DFT results

An ultrathin sheet of tungsten diselenide was studied in rev-vdW-DF2, where its average in-plane Young's modulus of the sheet equals 119.7 N/m.
Experimentally, Mo0.5W0.5S2 (alloy, 2H, P63/mmc) has a smallest direct gap of 1.94 eV (80 K, reflectance spectroscopy). Within optB88-vdW, WMoS$_{4}$ in P$\bar{6}$m2, No. 187 is found to have a calculated minimum direct energy gap of 1.464 eV.
An ultrathin sheet of HfSn$_{2}$S$_{5}$Se (in-plane strain: -1.2%, biaxial) was studied in PBE, where its electron affinity χ equals 5.42 eV.
sulfur in P3$_{1}$21, No. 152 was studied in PBE+D3(BJ), where its lowest zone-center optical phonon frequency (negative if imaginary) equals 144.6 cm-1.
Within PBEsol, PbCdTe$_{2}$ in R$\bar{3}$m, No. 166 ((0001)-plane biaxial strain: +1.5%, cell clamped out of plane) (remark: doubtful) is found to have a N(E) within ~0.2 eV of E$_{F}$ of 0.113 states/eV per atom.
Within r2SCAN, SrTiO$_{2}$ in R3m, No. 160 is found to have a density of 4.218 g/cc, an average nearest-neighbor distance ⟨d$_{NN}$⟩ of 2.045 Å, a lattice constant a of 3.536 Å, a unit-cell parameter c of 18.27 Å and a ⟨d⟩ from the Ti site to its 4 NNs of 2.003 Å.
Within rVV10, CdSnO$_{2}$ in P4/nmm, No. 129 (P = 0.5 GPa) is found to have a lattice constant a of 4.084 Å, a unit-cell parameter c of 8.053 Å, a density of 6.506 g/cc, an average nearest-neighbor distance ⟨d$_{NN}$⟩ of 2.252 Å, a minimum distance from O to its nearest neighbors of 2.232 Å and a maximum first-shell bond length around oxygen of 2.311 Å.
Within PBE, PbMgFeH6 in F-43m (at 8 GPa) is found to have an effective mass of electrons of 0.74 m_e.
TiNb$_{3}$Co$_{4}$ in P4/mmm, No. 123 was studied in LDA, where its net magnetic moment μ equals 0.10 μ_B/atom.
Within PBE, Mg$_{3}$CdZn$_{2}$Te$_{6}$ in Pm, No. 6 is found to have a volume of 33.1 Å³ per atom.
CoNi$_{3}$Si$_{8}$ in Cmmm, No. 65 (uniaxial strain ε = -3% along [001]) was studied in PBE, where its maximum first-shell bond length around silicon equals 2.736 Å and its average transverse strain equals 1.077 %.
Within rSCAN, AuAg$_{3}$ in Cmmm, No. 65 (uniaxial strain ε = +3% along [001]) is found to have a calculated band-gap energy of 0.00 eV.
Within GFN1-xTB (tight binding), In2PAs in R3m (-2.4% biaxial strain in the (0001) plane) is found to have a strain energy per atom of 9.992 meV atom⁻¹ and an average of the two in-plane principal stresses (tension taken as positive) of -2.476 GPa.
Within r2SCAN+rVV10, Sn$_{2}$S$_{3}$Se in Cm, No. 8 (P = 3 GPa) (remark: doubtful) is found to have an effective mass of electrons of 0.31 m_e.
Within revPBE, TiAl$_{3}$O$_{6}$ in R3, No. 146 (under biaxial strain of +2.25% in the (0001) plane) is found to have a N(E) within ~0.2 eV of E$_{F}$ of 0.439 states/eV per atom, a spin polarization P close to the Fermi level of 100 % and a largest atomic spin magnetic moment of 0.778 μB.
AlBAsSb in R3m (at 1 GPa) was studied in PBEsol, where its lattice constant a equals 3.263 Å, its unit-cell parameter c equals 24.37 Å, its density equals 5.197 g/cc, its average nearest-neighbor distance ⟨d$_{NN}$⟩ equals 2.229 Å and its average distance from the Al site to the atoms in its nearest-neighbour shell equals 2.579 Å.
Experiment gives unstrained CdGa2Se4 (I-4) a smallest direct gap of 2.5 eV (direct, photoconductivity). Within PBEsol, defect chalcopyrite cadmium gallium selenide (under biaxial strain of +2% in the (110) plane) is found to have a calculated minimum direct energy gap of 1.219 eV.
HfZrN$_{2}$ in Pmmn, No. 59 ((001)-plane biaxial strain: +2%, cell clamped out of plane) was studied in PBE, where its calculated band-gap energy equals 0.00 eV.
When unstrained LiCl (rock salt, Fm-3m) is measured, the band gap is 9.4 eV (mostly low-temperature values). rocksalt lithium chloride ((110)-plane biaxial strain: +2%, cell clamped out of plane) was studied in GW (G0W0 from PBE), where its calculated band-gap energy equals 8.95 eV.
Within SevenNet-l3i5 (machine-learned potential), SrAlP in P4/nmm, No. 129 is found to have an elastic constant C$_{44}$ of 10.80 GPa, a Poisson's ratio (Hill) of 0.299, a polycrystalline P-wave velocity of 4.861 km/s, a transverse wave speed c$_{T}$ in a polycrystalline solid of 2.603 km/s and a Debye temperature (elastic) of 289.9 K.
ScTaInC in P$\bar{6}$m2, No. 187 (P$\bar{6}$m2 site ordering, fraction of unlike pairs = 0%) was studied in PBE, where its N(E) within ~0.4 eV of E$_{F}$ equals 0.449 states/eV per atom and its E$_{rel}$ (reference: P$\bar{6}$m2 ordering, 33% unlike pairs) equals 87.72 meV atom⁻¹.
Within PBEsol, CrPdOSe in Pm (+3% uniaxial strain along [100], other dimensions held) is found to have a N(E) within ~0.4 eV of E$_{F}$ of 0.601 states/eV per atom and a largest atomic spin magnetic moment of 2.714 μB.
Within HSE06, NaBiZr2O6 in P4/mmm (on the lattice of NaBiTi2O6) is found to have a calculated band-gap energy of 3.93 eV.
As measured, unstrained AlSb (F-43m) has a bulk modulus of 59.4 GPa (300 K). aluminum antimonide (same cell size and shape as GaSb) was studied in LDA, where its bulk modulus K equals 62 GPa.